DFT results

Within GGA-PBEsol, Mg2CdZnO4 (P-4m2) is found to have a cell volume per atom of 12.8 A^3/atom.
Na2CdO2 (I4/mmm) was studied in r²SCAN, where its computed minimum direct energy gap equals 1.778 eV.
Within r²SCAN, PdSn2 (Fm-3m) (+3% [001] uniaxial strain) is found to have a cell volume per atom of 22.8 A^3/atom. As measured, unstrained PdSn2 (I41/acd) has a volume of 21.37 Å³/atom (diffraction).
Within PET-OMAD-S (machine-learned potential), BeZn2STe2 (P6_3mc) (under biaxial strain of -3% in the (11-20) plane) is found to have a cell volume per atom of 22.3 A^3/atom.
tin sesquioxide (C2/m) (under biaxial strain of -2% in the (001) plane) was studied in r²SCAN+D3(BJ), where its cell volume per atom equals 15.2 A^3/atom.
TlMgInI2Br4 (C2) was studied in HSE06, where its electron effective mass m* equals 0.87 m_0.
Within optB88-vdW, HfZrTiTeSe5 (P1) (on the lattice of HfZrTiTeS5) is found to have a N(E) within ~0.2 eV of E_F of 0.243 states/eV per atom.
Ga3AlP2Sb2 (Cmm2) was studied in GGA-PBEsol (remark: doubtful: the gap is so narrow that the bands may be inverted), where its electron effective mass m* equals 0.06 m_0.
Within HSE06, In4Al4PAs7 (R3m) is found to have a formation energy from the elements of -0.47 eV/atom.
Within PET-OMat-S (machine-learned potential), Al3TiRh4 (P4/mmm) (on the lattice of Mg3TiRh4) is found to have a wavenumber of the lowest-lying optical phonon at the Brillouin zone centre (negative if imaginary) of 101.2 cm^-1.
Within AK13, CdI2-type tin(IV) selenide is found to have a computed electronic band gap of 1.36 eV. In experiments on it, the band gap is 1.0 eV (1T layered hexagonal (trigonal), optical absorption).
Ba3NF3 (P2_1/m) was studied in HSE06, where its cell volume per atom equals 22.9 A^3/atom.